{"formula": "Al5As5GaSb", "sg": "P3m1, #156", "case": "-3% biaxial strain in the (0001) plane", "xc": "GFN1-xTB (tight binding)", "mean atomic volume [A^3/atom]": 21.7}
{"formula": "α-F2HK", "sg": "I4/mcm, #140", "xc": "PBEsol", "mean atomic volume [A^3/atom]": 13.3, "measured": "volume 13.68 Å³/atom (diffraction)"}
{"formula": "LiC2N2Br", "sg": "C2/m", "xc": "WC", "mean atomic volume [A^3/atom]": 16.2}
{"formula": "InPd2Sr", "sg": "R-3m, #166", "xc": "r2SCAN", "mean atomic volume [A^3/atom]": 24.0}
{"formula": "Cd3HgMn2Te6", "sg": "P3m1", "xc": "WC", "remark": "not the ground state", "mean atomic volume [A^3/atom]": 32.7}
{"formula": "AlCrMn", "sg": "P4/nmm, #129", "xc": "LDA", "mean atomic volume [A^3/atom]": 11.4}
{"formula": "Cu2Hf2Ta3Zr", "sg": "I4mm, #107", "xc": "PET-OMat-S (machine-learned potential)", "mean atomic volume [A^3/atom]": 18.4}
{"formula": "Al6CuRh", "sg": "Fm-3m, #225", "xc": "HSE03", "mean atomic volume [A^3/atom]": 14.7}
{"formula": "kesterite-type Cu2GeTe4Zn", "case": "+1% uniaxial strain along [100]", "xc": "r2SCAN", "mean atomic volume [A^3/atom]": 27.3}
{"formula": "PdTe4Zr", "sg": "P-3m1, #164", "xc": "PBEsol", "mean atomic volume [A^3/atom]": 26.5}
{"formula": "HfN6Ta2V3", "sg": "P-6m2, #187", "xc": "HISS", "mean atomic volume [A^3/atom]": 9.5}
{"formula": "CGe4Si3", "sg": "Pm, #6", "case": "-2.4% biaxial strain in the (100) plane", "xc": "PBEsol", "mean atomic volume [A^3/atom]": 17.9}